Calculated properties

compound; space group; case; measured; theory; remark; result
Cu2SiTe3; Cc; -; -; r²SCAN; -; κL along the highest-κ direction at 300 K (r2SCAN, BTE) 6.46 W/m·K
LN-type zinc metastannate; -; temperature: 300, mass of: Zn, mass: 6.9; -; Boltzmann equation in r²SCAN, with Zn's mass set to 6.9; -; "off-diagonal share of the phonon thermal conductivity at 300 K from r2SCAN Boltzmann transport with one atomic species assigned a different mass 2.93 %; relative weight of four-phonon processes in the scattering of heat-conducting phonons at 300 K after changing the mass of one atomic species (r2SCAN Boltzmann transport) 9.0 %; mean free path Λ50 at which the normalized cumulative κ_lat reaches 0.5 (r²SCAN BTE, one element's mass modified, T = 300 K) 64.0 nm; a-axis lattice thermal conductivity κ_lat at 300 K with mass substitution on one element (r2SCAN, phonon BTE) 11.54 W/m·K; b-direction κph at 300 K from the Peierls–Boltzmann equation at the r²SCAN level, with one element assigned a different atomic mass 11.54 W/m·K; phonon thermal conductivity in the c direction at 300 K from the BTE with r2SCAN force constants and one element assigned a different mass 12.82 W/m·K"
LiMnTiO4; C2/c; -; -; r²SCAN+U with independent particles and r²SCAN+U's gap, where absorption reaches 1 per μm; by direct transitions alone, 0.23 eV above the indirect gap; photon energy at α = 1 × 10⁴ cm⁻¹ 1.88 eV
Ca3Ge9B36C; R3m; -; -; r²SCAN; -; calculated VBM–CBM gap 2.06 eV
Tl2SnSb2S6; P-3; -; -; HSE; -; "minimum direct CB1–CB2 splitting near the CBM (HSE06, up to 5 eV) 1.26 eV; average effective mass of the heavier carrier (HSE06) 1.512 m_e"
CdGaSbS; Pmn21; temperature: 300; -; HSE; -; lattice thermal conductivity along the c axis at 300 K (BTE, HSE06) 9.04 W/m·K
lanarkite-type dilead molybdate; -; -; -; Boltzmann equation in r²SCAN; -; mode-averaged phonon linewidth normalized by frequency at 300 K with the r2SCAN meta-GGA 20.7 %
LiSrIn4; Cmcm; (150) surface; -; r²SCAN; -; surface energy γ 0.56 J/m^2
ferberite (FeWO4); P2/c; -; -; Boltzmann equation in r²SCAN+U; -; "coherence fraction κC/κL at 300 K (r2SCAN+U, BTE) 7.76 %; mean phonon Γ/ω (r2SCAN+U, 300 K) 2.4 %"
ruthenium ditelluride; C2/m; spin-restricted; RuTe2 (Pa-3): formation enthalpy -121.1 kJ/mol (powder, 298.15 K, Knudsen effusion mass spectrometry at 860-1030 K); r²SCAN; -; E_f -0.29 eV atom⁻¹
ordered CdTe0.5Se0.5; R3m; -; -; AMSET without the carriers' screening of phonons (r²SCAN's bands fitted to HSE06's, with spin-orbit coupling); -; "POP share of the total electron scattering rate at 600 K (pure crystal) 98 %; n-type power factor anisotropy at 600 K (AMSET, best-axis peak over worst-axis value at the same doping) 1.0; (S²σ)_max along the best-performing axis (n-type, T = 600 K, AMSET) 4.0 μW/(cm K²); electrical conductivity σ calculated with AMSET for 10¹⁹ cm⁻³ electron doping at 600 K 217 S/cm; AMSET-calculated mobility at 600 K for an electron concentration of 10¹⁹ cm⁻³ 135 cm2/V·s"
CaBPO5; P3121; -; -; r²SCAN; -; E_f -2.87 eV atom⁻¹
BaHf(BO3)2; R-3c; -; -; PBE0; -; "calculated minimum vertical gap between the valence and conduction bands 7.47 eV; bandgap calculated with spin–orbit coupling (SOC) 7.46 eV; volumetric mass density 5.49 g cm⁻³"
Y3Au3Sb4; I-43d; (411) surface; -; r²SCAN; perhaps lowered by a distortion; surface energy γ 0.97 J/m^2
Y2W2O7; C2/m; -; -; r²SCAN+U; -; lowest optical phonon frequency 78 cm^-1
SrMg2Sb2; P-3m1; -; volume 29.96 Å³/atom (diffraction); r²SCAN+rVV10; -; V/N 30.0 Å³/atom
HfNi2Si3; I4/mmm; (118) surface, spin-restricted; -; r²SCAN; -; surface energy γ 2.11 J/m^2
cubic iron germanide; -; (110) surface; -; r²SCAN; -; E_vac − EF 4.87 eV
CsHg2Br5; P21/m; -; -; r²SCAN; -; high-frequency dielectric constant ε∞ 3.91
AgZnInSe3; Cm; -; -; r²SCAN; -; κL along the highest-κ direction at 300 K (r2SCAN, BTE) 2.06 W/m·K
ordered Cd0.25Zn0.75Se; P-43m; -; -; a thermal average over PBEsol's bands (fitted to HSE06's); -; electron conductivity effective mass (HSE06) 0.136 m_e
ordered Mg0.5Cd0.5SiP2; I-4; -; -; QSGW with the vertex; -; "vertex-corrected QSGW band gap 2.39 eV; minimum direct band gap from QSGW with vertex corrections 2.39 eV"
tetragonal scheelite bismuth orthovanadate; -; (101) surface; -; r²SCAN; -; E_vac − E_VBM 6.29 eV
Ba3Cu2O5; Immm; -; -; r²SCAN+U; -; net magnetic moment μ 0.00 μB per atom
Ti2SnC MAX phase; P63/mmc; -; -; the bands' velocities (r²SCAN, with PBEsol's spin-orbit correction); -; r2SCAN plasma energy including any spin-orbit correction 4.59 eV
PrU2O6; P-3m1; -; -; r²SCAN; -; V/N 13.7 Å³/atom
CuCdAlTe3; Cm; -; -; Boltzmann equation in r²SCAN+rVV10; -; "coherence fraction κC/(κP + κC) at 300 K from r2SCAN BTE calculations 0.98 %; r2SCAN Boltzmann-transport lattice thermal conductivity anisotropy (highest/lowest direction) at 300 K 1.27; lowest directional κL at 300 K (r2SCAN, phonon BTE) 5.00 W/m·K; average phonon broadening relative to mode frequency at 300 K from the BTE with the r2SCAN functional 1.46 %; isotropically averaged lattice contribution to the thermal conductivity at 300 K (vdW-corrected r2SCAN) 5.54 W/m·K"
Mg2PtSi2; C2/m; (110) surface; -; r²SCAN; -; surface energy γ 1.14 J/m^2
rubidium hydrogen sulfide; P21/m; -; -; r²SCAN+rVV10; -; bulk modulus 15 GPa
theta-CuAl2; I4/mcm; -; -; r²SCAN; -; "spectral width of the hyperbolic region 0.00 eV; C* value in CIELAB colour space 4; perceptual lightness L* 88.1; color coordinate a* -2; CIELAB b* -3; smallest eigenvalue of the plasma frequency tensor 8.52 eV"
Ti5Al2Sn; I4/mmm; -; -; r²SCAN; -; "volumetric mass density 4.99 g cm⁻³; formation energy ΔEcp relative to the most competing phases 9 meV atom⁻¹; DOS at the Fermi level 0.67 per eV per atom"
Sc3GaO6; R-3; spin-restricted; -; r²SCAN; -; E_f -3.40 eV atom⁻¹